Simulation summary

* KSrSb in P63/mmc: DFT (r2SCAN) V/N 35 A^3/atom
* ordered AlP0.6As0.2Sb0.2 in R3m: MACE-MPA-0 (machine-learned potential) V/N 23 A^3/atom
* WNb2Si6 in C222: DFT (PBEsol) V/N 14 A^3/atom
* Co2CaSi2 in I4/mmm, -2.4% isotropic strain within the (001) plane: PET-MAD-S 1.6 (machine-learned potential) V/N 14 A^3/atom
* BiCo2Zr2Sb in P-4m2, 2/2 SL: DFT (PBEsol) V/N 19 A^3/atom
* Pt2ScLaGe2 in P-3m1: rev-vdW-DF2 V/N 20 A^3/atom
* AuTa2 in Fmmm: DFT (LDA) V/N 17 A^3/atom
* Sn2InAu2Sb in P-4m2: r²SCAN+SOC V/N 25 A^3/atom
* InSbGeS4 in R3m: r²SCAN+rVV10 V/N 22 A^3/atom
* V3S2 in I4/mmm, at 1.5 GPa: BEEF-vdW V/N 15 A^3/atom
* chalcopyrite cadmium germanium diarsenide: HISS V/N 25 A^3/atom
* Ba4NaB3N6 in Im-3m: DFT (r2SCAN) V/N 18 A^3/atom; vs experiment: volume 17.72 Å³/atom (diffraction)
* InSb2O4Br in P4/mmm: DFT (r2SCAN) V/N 16 A^3/atom
* LiBaSb in P-6m2: rev-vdW-DF2 V/N 32 A^3/atom; vs experiment: LiBaSb (P63/mmc): volume 31.22 Å³/atom (293 K, diffraction)
* Hf3NbRu2 in I-4m2: MACE-MPA-0 (machine-learned potential) V/N 18 A^3/atom
* Ag2HgGeSSe3 in Cm: DFT (PBEsol) V/N 25 A^3/atom
* ordered Rb2S0.5Se0.5 in P4/mmm, -0.5% isotropic strain within the (001) plane: vdW-DF-cx V/N 40 A^3/atom
* Zr3SSe3Te2 in P3m1: rVV10 V/N 27 A^3/atom
* AlPd2Y in P63/mmc, 6 GPa: HSE12 V/N 18 A^3/atom
* GaCu2BS4 in I-4, uniaxially strained by +1.5% along [100]: PET-OMAD-S+D3(BJ) (machine-learned potential) V/N 16 A^3/atom
* Cu4CaP2 in R-3m, -0.5% isotropic strain within the (0001) plane: r²SCAN+D3(BJ)-ATM V/N 14 A^3/atom
* NiRe2O8 (nickel(II) perrhenate) in P-3m1, +3% isotropic strain within the (0001) plane: SCAN+rVV10 V/N 15 A^3/atom
* AlCo3 in Pm-3m: DFT (PBEsol) V/N 11 A^3/atom
* ZrTi3S8 in R-3m: PET-OMAD-S (machine-learned potential) V/N 19 A^3/atom